formula & space group & system & theory & remark & result & expt. \\
\hline
YSc4InN6 & C2/m & - & PBEsol & doubtful & electron effective mass 0.32 m_e & - \\
K2PtC2 & P-3m1 & +2% biaxial strain in the (0001) plane, other dimensions held & GLLB-SC & doubtful: the differences between the cells may be largely numerical noise or rounding & electron effective mass 0.37 m_e & - \\
Pb6SeS5 & C2/m, #12 & - & PET-OMat-S (machine-learned potential) & - & volume 27.6 Å³/atom & - \\
CaBrCl & P2/m, #10 & -1.2% biaxial strain in the (001) plane & PBEsol & - & electron effective mass 0.67 m_e & - \\
NiPS3 & C2/m & +2% biaxial strain in the (001) plane & PET-OMat-S+D3(BJ) (machine-learned potential) & - & energy relative to the unstrained cell 6.990 meV/atom; mean in-plane stress, positive in tension 3.114 GPa & - \\
tetragonal SrTiO3 & I4/mcm, #140 & +3% shear strain between [110] and [001] & rigid-ion Morse (force field) & doubtful & energy relative to the unstrained cell 4.274 meV/atom; shear stress 3.786 GPa & - \\
TaMoS2Se2 & P3m1, #156 & - & rev-vdW-DF2 & doubtful: it includes the strain energy of another functional's geometry & formation energy -0.92 eV/atom & - \\
Zr-Ni-Al compound ZrNiAl & P-62m, #189 & - & PET-OMat-S (machine-learned potential) & - & volume 16.0 Å³/atom & - \\
potassium indium sulfide KInS2 & R-3m, #166 & +1.5% biaxial strain in the (0001) plane & PBEsol & - & static dielectric constant 13.5 & - \\
Mn4Se3Te & - & sheet, +1.5% uniaxial strain along a shortest lattice vector & PBEsol & - & density of states within about 0.2 eV of the Fermi level 0.479 states/eV per atom; spin polarisation near the Fermi level 37.96 %; largest spin moment on one atom 1.588 μB; energy relative to the unstrained cell 0.455 meV/atom; uniaxial stress, positive in tension 0.400 N/m & - \\
Ge & P43212 & - & optB88-vdW & - & elastic Debye temperature 321.2 K & Ge (diamond, Fd-3m): Debye temperature 374 K (300 K) \\
sodium tungsten oxide NaWO3 & Pm-3m, #221 & - & PBE & - & volume 12.0 Å³/atom & volume 11.50 Å³/atom (diffraction) \\
hafnium zirconium titanium nitride HfZr2Ti2N5 & R-3m, #166 & - & WC & - & density of states within about 0.2 eV of the Fermi level 0.375 states/eV per atom & - \\
MgPbZrHfO6 & I-4, #82 & - & HSE06@PBE & - & calculated band gap 4.60 eV & - \\
Fe-Pd compound FePd & Pm-3m, #221 & - & SevenNet-0 (machine-learned potential) & not the ground state & volume 14.2 Å³/atom & - \\
Ag-Cd-Sn compound Ag5CdSn2 & Pmm2, #25 & - & PET-MAD-S 1.6 (machine-learned potential) & - & formation energy 0.02 eV/atom & - \\